Computed values

Within rev-vdW-DF2, NiGe2F6 (#12) is found to have a largest spin moment on one atom of 1.673 μB.

Within OFR2, CePtSi (#109) is found to have a reflectance at 589 nm of 55.89 %, a refractive index at 589 nm of 2.380, an extinction coefficient at 589 nm of 3.187, a refractive index at 193 nm of 1.503 and an extinction coefficient at 193 nm of 1.872.

Ir4Cu3Al (#139) was studied in OFR2, where its density of states within about 0.2 eV of the Fermi level equals 1.324 states/eV per atom.

Within PET-OMat-S (machine-learned potential), LiScHfCoCu2Al3 (#6) is found to have a volume of 15 Å³ per atom.

Within PBEsol, Y8CoAg2 (#12) (under uniaxial strain of +1.5% in the [001] direction, other dimensions fixed) is found to have a density of states within about 0.4 eV of the Fermi level of 0.991 states/eV per atom, an energy relative to the unstrained cell of 1.559 meV/atom and a uniaxial stress, positive in tension of 1.307 GPa.

LiBiO2 (#129) was studied in MACE-MPA-0+D3(BJ) (machine-learned potential), where its volume equals 14 Å³ per atom. In the lab, LiBiO2 (Ibam) shows a volume of 14.51 Å³/atom (diffraction).

Within PBEsol, PuZn2 (P6/mmm) is found to have a density of states within about 0.2 eV of the Fermi level of 1.665 states/eV per atom, a mean Fermi velocity of 1.478 10⁵ m/s, a spin polarisation near the Fermi level of 71.26 %, a shear modulus (Hill average) of 50.52 GPa, a Young's modulus (Hill average) of 125.7 GPa and an elastic constant C11 of 167.3 GPa.

Pt2Cd2SeTe3 (I4/mmm) was studied in r²SCAN, where its density equals 9.579 g/cm³, its mean distance to the nearest neighbour equals 2.801 Å, its lattice constant a equals 5.735 Å, its lattice constant c equals 11.35 Å and its mean distance from the Pt site to its 6 nearest neighbours equals 2.858 Å.